crystal & space group & system & functional & refractive index at λ = 589 nm from the Bethe–Salpeter equation & measured \\
\hline
10H-SiC & P3m1, no. 156 & -1% [0001] uniaxial strain & HSE06+BSE & 2.635 & unstrained SiC (4H, P63mc): refractive index 2.712 \\
monoclinic ordered Mg$_{0.75}$Zn$_{0.25}$O & C2/m, no. 12 & +1.6% biaxial (010) strain at constant perpendicular cell length & HSE06+BSE & 1.930 & - \\
two-layer pseudowollastonite (CaSiO3) & C2/c & +1% biaxial strain in the (001) plane & G0W0+BSE & 1.684 & unstrained CaSiO3 (pseudowollastonite, C2/c): refractive index 1.611 (at 589 nm) \\
monoclinic MgBe$_2$SeS$_2$ & Cc, no. 9 & - & HSE06+BSE & 2.427 & - \\
LuGaO3 & R32 & on the lattice of ScGaO3 & HSE06+BSE & 2.069 & - \\
hexagonal YGaAlN$_3$ & P6$_3$mc, no. 186 & lattice fixed to that of ScGaAlN$_3$ & HSE06+BSE & 2.530 & - \\
orthorhombic Na$_2$O & Pnma, no. 62 & - & HSE06+BSE & 2.087 & - \\
GeHfO3 & P21/m & - & HSE06+BSE & 2.406 & - \\
cubic ordered SrBr$_{1.75}$Cl$_{0.25}$ & P$\bar{4}$3m, no. 215 & - & HSE06+BSE & 1.989 & - \\
trigonal ordered Ga$_{0.5}$Al$_{0.5}$N & P3m1, no. 156 & biaxial ε$_∥$ = -1.2%, (10$\bar{1}$0) plane & HSE06+BSE & 2.294 & - \\
orthorhombic Ca$_2$GeO$_4$ & Ama2, no. 40 & - & HSE06+BSE & 1.925 & - \\
CaMgSe2 & R-3m & - & HSE06+BSE & 2.652 & - \\
spinel ZnGa$_2$O$_4$ & - & - & HSE06+BSE & 1.969 & refractive index 1.936 (spinel, single crystal, at 800 nm, ellipsometry) \\
trigonal YHfSbO$_6$ & P312, no. 149 & - & HSE06+BSE & 2.074 & - \\
gahnite (ZnAl$_2$O$_4$) & - & biaxial ε$_∥$ = -1%, (110) plane & HSE06+BSE & 1.828 & unstrained ZnAl2O4 (spinel, Fd-3m): refractive index 1.805 (at 589 nm) \\
CsBaF3 & R3c & on the lattice of FrBaF3 & HSE06+BSE & 1.570 & - \\
GeO2 & Ibam & at 6 GPa & HSE06+BSE & 1.859 & GeO2 (amorphous) at ambient pressure: refractive index 1.61 (at 587.1 nm) \\
trirutile ZnTa$_2$O$_6$ & - & -3% [001] uniaxial strain & HSE06+BSE & 2.393 & - \\
Ba2Lu2O5 & P4/mmm & - & HSE06+BSE & 2.073 & - \\
hexagonal FrYS$_2$ & P6$_3$/mmc, no. 194 & - & HSE06+BSE & 2.425 & - \\
hexagonal AlS & P6$_3$/mmc, no. 194 & external pressure of 6 GPa & HSE06+BSE & 2.973 & - \\
trigonal Mg$_2$SiO$_4$ & P$\bar{3}$m1, no. 164 & +1.5% biaxial (0001) strain at constant perpendicular cell length & G0W0+BSE & 1.668 & unstrained Mg2SiO4 (olivine): refractive index 1.651 (at 589 nm, mean index) \\
MgAl$_2$O$_4$ spinel & Fd$\bar{3}$m, no. 227 & biaxial ε$_∥$ = -1.6%, (111) plane & HSE06+BSE & 1.768 & unstrained MgAl2O4 (Fd-3m): refractive index 1.712 (powder, at 589 nm, grain immersion in white light) \\
baddeleyite-type TaNO & - & - & HSE06+BSE & 2.951 & - \\
gamma-TeO$_2$ & - & +3% [010]/[001] shear strain & HSE06+BSE & 2.415 & unstrained TeO2 (amorphous): refractive index 2.2 (at 589 nm) \\
B3 MgSe & - & biaxial ε$_∥$ = +2.25%, (111) plane & G0W0+BSE & 2.233 & unstrained MgSe (phase not stated): refractive index 2.44 (at 589 nm) \\
rhombohedral ordered Mg$_{1.5}$Zn$_{0.5}$GeO$_4$ & R$\bar{3}$m, no. 166 & - & HSE06+BSE & 1.874 & - \\
monoclinic MgSbO$_2$F & P2$_1$/m, no. 11 & - & HSE06+BSE & 2.204 & - \\
monoclinic Na$_2$HOBr & P2$_1$/m, no. 11 & - & HSE06+BSE & 1.814 & - \\
cubic Ca$_2$ScTaO$_6$ & Fm$\bar{3}$m, no. 225 & - & G0W0+BSE & 2.112 & - \\
trigonal YAlN$_2$ & P3m1, no. 156 & biaxial ε$_∥$ = -0.5%, (10$\bar{1}$0) plane & HSE06+BSE & 2.577 & - \\
GaS & Pnnm & - & HSE06+BSE & 3.215 & GaS (P63/mmc): refractive index 2.715 (at 633 nm) \\